compound, symmetry, theory, volume [A^3/atom], experiment
ordered Mg0.5Cd0.5Te, I-42d, PET-OMAD-S+D3(BJ) (machine-learned potential), 32.5, -
SnSSe, Pmn21, PBE+D3(BJ), 24.0, -
HfZr2TiO8, I-42m, r²SCAN+rVV10, 10.9, -
Mg3O2Se, P-3m1, SevenNet-l3i5 (machine-learned potential), 13.4, -
SiC, Imm2, PET-OMat-S (machine-learned potential), 11.0, SiC (R3m): volume 10.33 Å³/atom (diffraction)
WMoTe3S, P3m1, optB88-vdW, 24.7, -
Zn2In2Se3S, P4/mmm, r²SCAN, 21.2, -
ordered K0.6Na0.4Cl, Immm, GGA-PBEsol, 27.1, -
In2GaSb3, Imm2, PW91, 34.6, -
InW, Pm-3m, GGA-PBE, 18.3, -
Cd2HgTe3, Pm, Stillinger-Weber (force field), 33.9, -
ordered In0.25Ga0.25Al0.5, Pm, PET-OMat-S (machine-learned potential), 20.2, -
Al3BN4, P-43m, PET-OMAD-S (machine-learned potential), 9.2, -
ordered Hg0.5Cd0.5Te, Fdd2, Stillinger-Weber (force field), 33.8, -
YScN2, C2/m, GGA-PBEsol, 12.8, -
SrSi2, P4332, GGA-PBE, 23.6, volume 23.04 Å³/atom (diffraction)
ordered Mg0.25Zn0.75O, P-43m, rigid-ion Morse (force field), 11.8, -
ZrMoS4, Pmmn, PBE+D3(BJ), 19.0, -
ZnCdCu2F8, I422, PBEsol+U, 11.4, -
HfTiV2Si8, Cm, r²SCAN+D3(BJ), 13.7, -
Si2GeC, P-4m2, MS2, 14.9, -
AgSbS3, C2/m, PET-MAD-S 1.6 (machine-learned potential), 25.7, -
tetragonal LaOBiS2, -, PET-OMat-S+D3(BJ) (machine-learned potential), 22.4, -
GdPt3, Pm-3m, MACE-MPA-0 (machine-learned potential), 18.0, volume 17.12 Å³/atom (diffraction)
AgInTe2, R3m, WC, 34.0, AgInTe2 (I-42d): volume 33.02 Å³/atom (diffraction)
CsCl, Pm-3m, LDA, 31.2, volume 34.84 Å³/atom (diffraction)
TiHfTaNbO8, P-1, GGA-PBE, 12.0, -
SnPbSi3CGe4, Cm, PET-MAD-S 1.6 (machine-learned potential), 21.6, -
Pb2SSe, P4/mmm, GGA-PBEsol, 27.1, -
ZrBr4, P2/c, rev-vdW-DF2, 32.4, -
Sr2Ge, Pnma, GGA-PBEsol, 32.6, volume 33.67 Å³/atom (diffraction)
Ru, Fm-3m, GGA-PBE, 14.0, Ru (P63/mmc): volume 13.55 Å³/atom (diffraction)